First-principles data

1. Mg₂ZnI₆ (C2/m, no. 12): HSE06+D3 (remark: without LO-TO splitting) highest-frequency Γ mode without LO–TO splitting 253 cm^-1
2. ZrCo₂P₂ (P-3m1, no. 164), under uniaxial strain of +3% in the [11-20] direction, other dimensions fixed: MACE-MPA-0 (machine-learned potential) (remark: without LO-TO splitting) highest-frequency Γ mode without LO–TO splitting 359 cm^-1
3. rock-salt yttrium nitride (Fm-3m, no. 225), uniaxially strained by +1.5% along [001]: HSE06 (remark: without LO-TO splitting) highest-frequency Γ mode without LO–TO splitting 221 cm^-1
4. delafossite copper aluminum oxide (R-3m, no. 166), uniaxially strained by +1.6% along [11-20]: r²SCAN (remark: without LO-TO splitting) highest-frequency Γ mode without LO–TO splitting 769 cm^-1; vs measured: unstrained CuAlO2 (delafossite 3R, R-3m): highest zone-centre phonon 773 cm⁻¹ (powder, 300 K, Raman spectroscopy)